Computed values

RbCr2MoO8 (P3m1); r2SCAN; mass per unit volume: 3.45 g/cc; energy relative to competing phases: 15 meV per atom; atomization energy per atom: 5.15 eV/atom
orthorhombic aluminum oxide chloride (AlOCl) (#59); r2SCAN+D4; formation energy per atom: -2.68 eV/atom; vs lab value: formation enthalpy -794.8 kJ/mol (powder, 298 K, solution calorimetry)
rhombohedral Bi2Te3 (R-3m); r2SCAN+D4; mass per unit volume: 7.50 g/cc; vs lab value: density 7.815 g/cm³ (tellurobismuthite)
tetragonal CuAgRb<sub>2</sub>Cl<sub>6</sub> (#139); HSEsol; formation energy per atom: -1.19 eV/atom
orthorhombic NiBaS<sub>2</sub> (#24); r2SCAN; net magnetic moment μ: 0.00 μB per atom
rhombohedral YPrS<sub>3</sub> (#155); HSE06 (remark: 4f levels left out); calculated lowest direct bandgap: 3.45 eV
rhombohedral FeNi<sub>3</sub>Na<sub>4</sub>O<sub>8</sub> (#166); r2SCAN+U (remark: the magnetic order is undecided); largest local moment: 3.88 μ_B; μ<sub>0M</sub>: 0.58 T; magnitude of the spin polarization at the Fermi level: 100 %; energy advantage of parallel spin alignment over the best alternative arrangement: 1 meV per magnetic atom
tetragonal ordered Cs<sub>0.5</sub>Rb<sub>0.5</sub>Cl (#123); r2SCAN+rVV10; mass per unit volume: 3.78 g/cc; energy relative to competing phases: 6 meV per atom; atomization energy per atom: 3.36 eV/atom
orthorhombic HgK<sub>2</sub>Te<sub>2</sub> (#55); r2SCAN+rVV10; formation energy per atom: -0.85 eV/atom
Mg6Ti8Nb4N17 (I41/a); r2SCAN; shear modulus: 158 GPa; Young's modulus E: 386 GPa
cubic Rb<sub>2</sub>PoF<sub>6</sub> (#225); PBE0; net magnetic moment μ: 0.00 μB per atom
tetragonal Mn<sub>2</sub>OS (#122); PBE; atomic volume: 15.8 A^3/atom
monoclinic MgAg<sub>2</sub>F<sub>8</sub> (#12); r2SCAN; atomic volume: 13.1 A^3/atom
tetragonal ZnGeTeO<sub>6</sub> (#102); r2SCAN; K<sub>0</sub>: 206 GPa
triclinic PtC<sub>2</sub>O<sub>2</sub>Cl<sub>2</sub> (#2); r2SCAN+D4; calculated lowest direct bandgap: 3.43 eV
monoclinic CuYTeS (#14); HSE06; calculated lowest direct bandgap: 1.14 eV
tetragonal V<sub>2</sub>TiH<sub>6</sub> (#139); PBEsol; formation energy per atom: -0.41 eV/atom
monoclinic silver tetrachloroaluminate (AgAlCl<sub>4</sub>) (#14); r2SCAN+rVV10; net magnetic moment μ: 0.00 μB per atom
tetragonal SnCs<sub>2</sub>I<sub>2</sub>Br<sub>4</sub> (#139); DD-r2SCANH with spin-orbit coupling; calculated band gap E<sub>g</sub>: 2.31 eV; vs lab value: SnCs2I2Br4 (alloy, Fm-3m): band gap 1.63 eV (film, from diffuse reflectance spectra)
tetragonal InAu<sub>2</sub>Y<sub>2</sub> (#127); PBE; net magnetic moment μ: 0.00 μB per atom
ThCr2Si2-type Co<sub>2</sub>SrSi<sub>2</sub> (#139); r2SCAN; atomic volume: 16.5 A^3/atom
cubic SnBa<sub>3</sub>CsCl<sub>3</sub> (#221); HSEsol; calculated band gap E<sub>g</sub>: 0.00 eV
monoclinic ZrPbTl<sub>2</sub>S<sub>4</sub> (#15); HSE06; calculated band gap E<sub>g</sub>: 1.42 eV
cubic BeCo<sub>2</sub>Zr (#225); r2SCAN; formation energy per atom: -0.14 eV/atom
hexagonal VCuS<sub>2</sub> (#186); r2SCAN; mass per unit volume: 4.83 g/cc; energy relative to competing phases: 100 meV per atom; atomization energy per atom: 4.45 eV/atom
tetragonal lithium aluminum disulfide (LiAlS<sub>2</sub>) (#92); r2SCAN+rVV10; mass per unit volume: 2.01 g/cc; energy relative to competing phases: 34 meV per atom; atomization energy per atom: 4.32 eV/atom
monoclinic FeNiSe<sub>4</sub> (#14); r2SCAN+rVV10; atomic volume: 16.9 A^3/atom
tetragonal CoNb<sub>2</sub>B<sub>2</sub> (#127); r2SCAN; atomic volume: 11.3 A^3/atom
tetragonal Mn<sub>2</sub>Rb<sub>3</sub>Cl<sub>7</sub> (#139); r2SCAN+U; mass per unit volume: 3.02 g/cc; energy relative to competing phases: -3 meV per atom; vs lab value: density 3.06 g/cm³ (Sr3Ti2O7 type, X-ray density)
cubic RhSm (#221); PBE; shear modulus: 27.9 GPa; Young's modulus E: 77 GPa
trigonal Cu<sub>2</sub>Pd<sub>6</sub>B (#164); r2SCAN; formation energy per atom: -0.15 eV/atom
trigonal mercurous oxide (Hg<sub>2</sub>O) (#152); r2SCAN+rVV10; shear modulus: 14 GPa; Young's modulus E: 38 GPa